Simulation summary

crystal & space group & case & functional & remark & result & experimental value \\
\hline
beta-Ge$_{3}$N$_{4}$ & - & (0001) surface, t$_{film}$ = 7.8 Å & DFT (PBE) & - & surface energy per unit area 1.92 J m⁻² & - \\
AlAsS2Se2 & P-4 & Si substituting for As, 1 in 4 & PBE+D3 & - & calculated largest spacing between adjacent energy levels near the Fermi level 1.080 eV; calculated HOMO-LUMO gap 0.000 eV & - \\
Cs$_{2}$CdF$_{4}$ & I4/mmm & (001) surface, t$_{film}$ = 22.3 Å & MACE-MPA-0+D3(BJ) (machine-learned potential) & - & surface energy per unit area 0.28 J m⁻² & - \\
InGa$_{2}$P$_{2}$As & - & (100) surface slab, film thickness ~8 Å, plane indexed on the ordered lattice & DFT-LDA & - & E$_{vac}$ − E$_{VBM}$ 5.27 eV & - \\
KMnP & P4/nmm & at a (001) biaxial strain of -1.5% & DFT (PBE) & not the ground state & density of states N(E) averaged over approximately E$_{F}$ ± 0.4 eV 0.684 states/eV per atom; degree of spin polarisation around E$_{F}$ -35.46 %; maximum spin magnetic moment on a single atom 1.765 Bohr magnetons & unstrained KMnP (P4/nmm): ordered moment = 3.96 μB (powder, for Mn, 12 K, neutron diffraction) \\
ordered Hf$_{0.5}$Zr$_{0.5}$C & R-3m & (10-10) surface, t$_{film}$ = 3.8 Å & DFT (PBEsol) & - & E$_{vac}$ − E$_{VBM}$ 3.63 eV & - \\
Cu$_{2}$SO$_{4}$ & Fddd & two-dimensional crystal, layer number N = 1 & r2SCAN+D4 & - & harmonic mean of the directional hole effective masses 2.139 m_0 & - \\
PdPt & P4/nmm & (100) surface, t$_{film}$ = 8.2 Å & DFT-LDA & - & vacuum work function 5.51 eV & - \\
ordered Ta$_{0.5}$Nb$_{0.5}$C & R-3m & (11-20) surface, t$_{film}$ = 9.5 Å & DFT (PBE) & - & vacuum work function 3.90 eV & - \\
Co$_{2}$CdSi & P4/mmm & - & DFT (PBE) & - & density of states N(E) averaged over approximately E$_{F}$ ± 0.2 eV 0.612 states/eV per atom; average v$_{F}$ 3.199 10⁵ m/s; Hill shear modulus 76.24 GPa; Young's modulus (Voigt–Reuss–Hill average) 196.9 GPa; second-order elastic constant C$_{11}$ 292.4 GPa; second-order elastic constant C$_{12}$ 100.4 GPa & - \\
Pt2SSe3 & P3m1 & - & PBE+D3(BJ) & - & calculated E$_{gap}$ 0.00 eV & - \\
NiPt$_{3}$As$_{8}$ & R-3 & - & DFT (PBEsol) & - & formation energy -0.47 eV atom⁻¹ & - \\
TiSiC$_{2}$ & P3m1 & (11-20) surface, t$_{film}$ = 9.7 Å & MS2 & - & E$_{vac}$ − E$_{CBM}$ 3.17 eV & - \\
NbWS2Te2 & Cm & sheet, 1 layer & r2SCAN+rVV10 & - & density of states N(E) averaged over approximately E$_{F}$ ± 0.2 eV 0.587 states/eV per atom & - \\
Sn3GeSSe7 & Pm & sheet, 1 layer & DFT-LDA & - & E$_{vac}$ − E$_{CBM}$ 5.67 eV & - \\
Y$_{4}$MgZnS$_{8}$ & F-43m & P incorporated on the S sublattice (next to 1 Zn), 12.5% P doping & DFT (PBEsol) & - & total magnetic moment per cell 0.938 Bohr magnetons; maximum spin magnetic moment on a single atom 0.271 Bohr magnetons & - \\
Li$_{4}$NH & I4$_{1}$/a & (001) surface, t$_{film}$ = 9.8 Å & HSE06@PBE & - & E$_{vac}$ − E$_{CBM}$ 1.32 eV & - \\
RuNiAl2 & P4/mmm & (110) surface, 8.4 Å film & DFT (PBEsol) & - & surface energy per unit area 2.18 J m⁻² & - \\
RuPt & P-6m2 & (11-20) surface, t$_{film}$ = 8.2 Å & DFT-LDA & - & density of states N(E) averaged over approximately E$_{F}$ ± 0.2 eV 1.439 states/eV per atom & - \\
NaAgO$_{2}$ & C2/m & (100) surface, t$_{film}$ = 11.2 Å & PBEsol+D3(BJ) & doubtful: it includes the strain energy of another functional's geometry & surface energy per unit area 0.68 J m⁻² & - \\
InGaAlAs$_{3}$ & P3m1 & (11-20) surface, t$_{film}$ = 6.2 Å & PBE+D3(BJ) & - & E$_{vac}$ − E$_{VBM}$ 4.97 eV & - \\
KZnF$_{3}$ fluoroperovskite & - & Cu incorporated on the Zn sublattice, substitution level 1/8 & DFT (PBE) & - & substitution energy E$_{sub}$ 2.61 eV & - \\
SiC & P-6m2 & two-dimensional crystal, layer count 3 & HSE06 hybrid DFT & - & E$_{vac}$ − E$_{CBM}$ 2.52 eV & SiC (4H, P63mc): electron affinity = 3.4 eV \\
bcc Fe & - & (111) surface, t$_{film}$ = 9.0 Å & DFT (PBE) & - & vacuum work function 3.91 eV & work function = 4.81 eV (bcc, single crystal, (111) face, photoemission) \\